DFT results

crystal; symmetry; case; theory; remark; result; expt.
PaBO4; I41/amd; -; r2SCAN meta-GGA; -; "calculated density 7.73 g/cc; signed distance to the hull of all other phases (positive above) 12 meV atom⁻¹; energy of cohesion 7.28 eV/atom"; -
Ba2Ge5Si3O18; P-6; -; HSE06 hybrid DFT; -; mean atomic volume 14 Å3/atom; -
LiH2AsO4; C2/c; -; r2SCAN+D4; -; E_form -1.5 eV/atom; -
Pb5O8; R-3m; -; HSE06 hybrid DFT; -; computed VBM–CBM gap 2.8 eV; -
Ca2Sn5Te8; P4/mmm; -; r2SCAN+rVV10; -; "shear modulus 16 GPa; Young's modulus of elasticity 43 GPa"; -
loellingite FeAs2; -; -; r2SCAN+rVV10; -; mean atomic volume 15 Å3/atom; volume = 15.24 Å³/atom (diffraction)
BaLa2BC2O (100) surface; Cmcm; -; r2SCAN meta-GGA; -; surface formation energy 0.6 J m⁻²; -
KRh2O4; Pmmn; -; r2SCAN meta-GGA; -; "shear modulus 37 GPa; Young's modulus of elasticity 96 GPa"; -
Sc2PtGe; P21/m; -; r2SCAN meta-GGA; -; E_form -1.1 eV/atom; -
BaIr2; P4132; neutral Ir vacancy, Ir-rich; r2SCAN meta-GGA; -; defect formation energy 2.7 eV; -
BeAl2Si34C36; Cm; -; r2SCAN meta-GGA; -; bulk modulus B 223 GPa; -
CaScAl3O7; P21/c; -; derived from a search for surface states (r2SCAN); may differ on a face or cut of like energy; semilocal E_g(surface)/E_g(bulk) 99 %; -
CoScCrO4 (110) surface; Imma; slab: large; the study of adsorption in HSE06+D4 (starting from r2SCAN's structures); -; E_ads of CO (HSE06+D4) -0.75 eV; -
Pd7Al12; P3m1; -; MS2; -; "calculated density 5.70 g/cc; DOS at the Fermi level 0.29 per eV per atom"; -
Hf3GeN2; P63/mmc; -; r2SCAN+rVV10; -; "shear modulus 115 GPa; Young's modulus of elasticity 292 GPa"; -
Li2PdGeO4 (001) surface; Pnnm; -; r2SCAN meta-GGA; -; work function 5.4 eV; -
ordered Mg0.25Zn0.75O; R3m; -; HSE06 hybrid DFT; -; computed VBM–CBM gap 2.8 eV; Mg0.25Zn0.75O (alloy, P63mc): band gap = 3.83 eV (film, optical absorption)
Co2TlAs2; I4/mmm; -; GGA-PBEsol; -; bulk modulus B 63 GPa; -
Mg4NiO5; P2/m; -; r2SCAN+U; -; E_form -2.6 eV/atom; -
AgCuSb2S4; P21/m; -; r2SCAN+D4; -; "average surface energy of the equilibrium crystal shape 0.41 J m⁻²; fractional area of the dominant set of symmetry-equivalent faces on the Wulff polyhedron 32 %; flatness of the equilibrium crystal shape 1.03; particle elongation (Gibbs–Wulff construction) 1.15; sphericity of the Wulff shape 0.92; nanoparticle formation energy (size 5 nm) -0.211 eV/atom"; -
SrCaBN2Cl; R3m; -; r2SCAN meta-GGA; -; "shear modulus 20 GPa; Young's modulus of elasticity 54 GPa"; -
CsZr3CoP2S2; P21/m; -; r2SCAN meta-GGA; -; magnetic moment per atom 0.0 μ_B/atom; -
Ca3TeO6; P-31c; -; HSE06 hybrid DFT; -; computed VBM–CBM gap 5.0 eV; -
WMoSe2S2; P3m1; -; r2SCAN+rVV10; -; bulk modulus B 56 GPa; -